Calculated properties

HSE12s run on stannite Ag2ZnGeS4 finished: volume = 21.8 Å3/atom
AM05 run on LiSb3O4Cl2 in Amm2, +3% biaxial strain in the (100) plane finished: volume = 17.3 Å3/atom
DFT (r2SCAN) run on Mg2Zn2S3Se in Pm, +0.8% uniaxial strain along [010] finished: volume = 22.0 Å3/atom
DFT (r2SCAN) run on Sc2In2S in R-3m finished: volume = 22.6 Å3/atom
PET-MAD-S 1.6 (machine-learned potential) run on Mg2AgPd2Sn in C2/m finished: volume = 17.0 Å3/atom
rVV10 run on cubic perovskite strontium ferrate(IV) in Pm-3m, +1.5% biaxial strain in the (110) plane finished: volume = 11.7 Å3/atom
DFT (LDA) run on zirconium germanate in Cmmm, at 6 GPa finished: volume = 10.6 Å3/atom [measured: ZrGeO4 (I41/a) at ambient pressure: volume = 10.41 Å³/atom (diffraction)]
TM run on Cs2NaTaSe4 in I-42m finished: volume = 33.9 Å3/atom
SCAN+rVV10 run on BiSbSeTe2 in R-3m finished: volume = 31.6 Å3/atom
PET-OMat-S (machine-learned potential) run on copper zinc tin sulfide in I-42m, -1.5% uniaxial strain along [100] finished: volume = 20.3 Å3/atom [measured: unstrained Cu2ZnSnS4 (I-4): volume = 20.02 Å³/atom (293 K, diffraction)]
BLYP run on BaYF5 in P4/mmm finished: volume = 15.2 Å3/atom
DFT-PBEsol run on hafnium disilicide in P6_422 finished: volume = 15.8 Å3/atom [measured: HfSi2 (Cmcm): volume = 16.23 Å³/atom (diffraction)]
r2SCAN-L run on Sr2Au3Ge in R-3m, +1.5% biaxial strain in the (0001) plane finished: volume = 23.6 Å3/atom
hybrid DFT (HSE06) run on Cs2FCl in R-3m finished: volume = 34.9 Å3/atom
optB88-vdW run on Ba3Sr4O7 in Immm finished: volume = 19.6 Å3/atom
PET-OMat-S (machine-learned potential) run on Ti2Nb2Ru in R-3m finished: volume = 16.7 Å3/atom
vdW-DF2 run on PbGe8Si3 in P3m1 finished: volume = 26.6 Å3/atom
hybrid DFT (HSE06) run on Sc2Co3Ga in R-3m finished: volume = 13.9 Å3/atom
DFT-PBEsol run on NbTiVSi6 in Fmm2 finished: volume = 13.7 Å3/atom
rev-vdW-DF2 run on SrMgAu2Ga2 in P-3m1 finished: volume = 21.4 Å3/atom
DFT (LDA) run on AGSe in R-3m finished: volume = 19.2 Å3/atom [measured: AgGaSe2 (I-42d): volume = 24.42 Å³/atom (diffraction)]
rMS-RPBEl run on wurtzite gallium(III) phosphide in P6_3mc, -1.5% biaxial strain in the (11-20) plane (remark: doubtful: the cell may not be fully relaxed) finished: volume = 20.3 Å3/atom [measured: unstrained GaP (F-43m): volume = 20.24 Å³/atom (diffraction)]
N12 run on MgZnSi2P4 in I-4 finished: volume = 19.2 Å3/atom
hybrid DFT (HSE06) run on Cd2HgBe2S5 in R3m finished: volume = 20.8 Å3/atom